Formula & observed & Method & Lattice parameter along the a axis [Å] & Cell length b [Å] & Lattice constant c [Å] & Mass density [g/cc] & Mean nearest-neighbor separation [Å] & Conventional unit cell angle β [degrees] \\
\hline
alpha-calcium pentafluoroaluminate & a = 8.712, b = 6.317, c = 7.349 Å (room-temperature structure refinement, on the paper's own axes) & PBE & 8.819 & 6.409 & 7.441 & 2.824 & 1.876 & 115.0 \\